First-principles data

HSE06 run on Cu5Hg2Al (space group I4/mmm) finished: calculated VBM–CBM gap = 0.00 eV
PET-OMAD-S (machine-learned potential) run on SnCdPb3Te5 (space group R3m, rhombohedral) finished: formation energy per atom = -0.33 eV atom⁻¹
HSE06 run on Pb2SnSi13 (space group P-42m, tetragonal), +2.4% biaxial strain in the (001) plane, other dimensions held finished: calculated direct gap E_g,dir = 0.463 eV
r2SCAN run on LaLuAsBi (space group R3m, rhombohedral), -1.5% biaxial strain in the (0001) plane finished: unit cell dimension a = 4.293 Å, lattice parameter c = 21.83 Å, volumetric mass density = 8.548 g/cm³, mean nearest-neighbour (NN) spacing = 2.993 Å, d_min(Bi–first shell) = 3.081 Å, longest Bi bond length in the first coordination shell = 3.259 Å
r2SCAN run on InTi4O3 (space group P63/mmc, hexagonal) finished: elastic constant C33 = 273.7 GPa, elastic constant C44 = 116.1 GPa, Voigt-Reuss-Hill Poisson ratio ν_VRH = 0.292, longitudinal sound velocity v_l (polycrystalline) = 6.925 km s⁻¹, S-wave velocity of the polycrystalline material = 3.754 km s⁻¹, elastic-constant Debye temperature T_D = 544.6 K
PBEsol run on NbS (space group P-6m2), +0.75% uniaxial strain along [1-100] finished: average volume per atom = 15.2 Å3/atom [experimental value: unstrained NbS (P-6m2): volume = 15.55 Å³/atom (diffraction)]
r2SCAN run on Ni3Fe4 (space group I4/mmm, tetragonal), -1.2% uniaxial strain along [001] finished: average DOS within approximately ±0.2 eV of the Fermi level = 0.777 states/eV per atom, spin polarisation near the Fermi level = -66.91 %, max. atomic spin moment m_s = 2.867 Bohr magnetons, strain energy per atom = 0.911 meV atom⁻¹, σ_uniaxial (tensile > 0) = -2.070 GPa
r2SCAN run on GaCuC4N4 (space group P-43m, cubic) finished: average electron effective mass = 2.24 m0
SOGGA run on HfZr2Co9 (space group R-3m), +2% biaxial strain in the (0001) plane finished: average DOS within approximately ±0.4 eV of the Fermi level = 1.611 states/eV per atom
HSE06 run on Zn3CdSe4 (space group I-42m, tetragonal) finished: calculated VBM–CBM gap = 2.06 eV [experimental value: Zn3CdSe4 (alloy, F-43m): band gap = 2.46 eV (film, 15 K, photoluminescence)]
r2SCAN run on CdMgSTe (space group R3m, rhombohedral) finished: bulk modulus B = 47 GPa
optB86b-vdW run on ReCsF6 (space group R-3, rhombohedral) finished: magnetic moment = 0.25 μB/atom